Formula  Symmetry  expt.  Method  Remark  Calculated Eg [eV]
ZnCN2  I-42d  band gap = 4.32 eV (indirect gap)  r2SCAN+rVV10  -  3.8
FeLi₂O₄  Fd-3m  -  HSE06  -  2.3
MnCoPd2  Fm-3m  -  r2SCAN  -  0.0
Tl4In3AlS8  P63/mmc  -  HSE06  -  0.8
CaGeO₃ perovskite  Pnma  -  HSE06  -  3.9
Al₂CuLiS₄  Pc  -  r2SCANh  -  3.9
B2 IrLu  Pm-3m  -  r2SCAN  -  0.0
Zn₂SrAs₂  P-3m1  -  an optimally tuned hybrid with spin-orbit coupling  -  1.1
Mg₂NaKH₆  R32  -  r2SCAN  -  3.5
LaTlS₂  R-3m  -  r2SCAN+rVV10  -  2.2
AlY₄LiSi₂  I4/mcm  -  r2SCAN  -  0.0
RbMgSiTe3  C2/m  -  HSE06  -  2.6
MoWTe₄  Pmmn  -  HSE06  -  1.3
Ca4MgSe5  I4/m  -  HSE06 with spin-orbit coupling  -  3.0
Ga₃Sc₂Dy₃O₁₂  P1  -  HSE06  4f levels left out  6.2
Zn₅O₁₀P₂  I-42d  -  HSE06  -  4.2
Sn₃Ag₅Sr₂  Ibam  -  r2SCAN  -  0.0
Nb₂Ta₇KC₉  P4/mmm  -  r2SCAN  -  0.0
Zn₂LiBO₄  Pmn2₁  -  G0W0 with spin-orbit coupling  -  5.8
BSe  P6₃/mmc  -  HSE06  -  3.3
RbTaO3  P63/mmc  -  HSE06  -  3.8
Zn2RuCl6  C2/m  -  HSE06  -  3.6
Hg₂Ag₂Zr₁₅Sb  R-3m  -  r2SCAN+rVV10  -  0.0
GaHg₂Ta  P4/mmm  -  r2SCAN  -  0.0